r2SCAN predicts that Si substituting for O in RuO2 (P42/mnm) (1 in 16) has a lattice constant a of 4.590 Å, a lattice constant c of 3.112 Å, a mean distance from the doped site to its 3 nearest neighbours of 2.216 Å and a change in volume per atom of 5.079 %. r2SCAN gives a Si-on-Cd substitution (Si$_{\mathrm{Cd}}$) in stannite Cu$_{2}$CdSnTe$_{4}$ (sublattice concentration 1/4) a lattice constant a of 6.277 Å, a lattice constant c of 12.22 Å, a mean distance from the doped site to its 4 nearest neighbours of 2.565 Å and a change in volume per atom of -0.502 %. r2SCAN predicts that Zn$_{3}$AsCl$_{3}$ (Pm) has a lattice constant a of 6.548 Å, a lattice constant b of 4.036 Å and a lattice constant c of 6.729 Å. HSE06 predicts that monoclinic sodium antimony disulfide (C2/c) has a lattice constant a of 8.274 Å, a lattice constant b of 8.388 Å, a lattice constant c of 6.841 Å, a density of 3.534 g/cm³, a mean distance to the nearest neighbour of 2.564 Å and a β of the conventional cell of 124.2 °. When it is measured, a = 8.249, b = 8.278, c = 6.851 Å (monoclinic, powder XRD, on the paper's own axes). When NaSbS2 (β, NaCl type, high-temperature modification, Fm-3m) is measured, the density is 3.54 g/cm³ (directly measured, not X-ray density).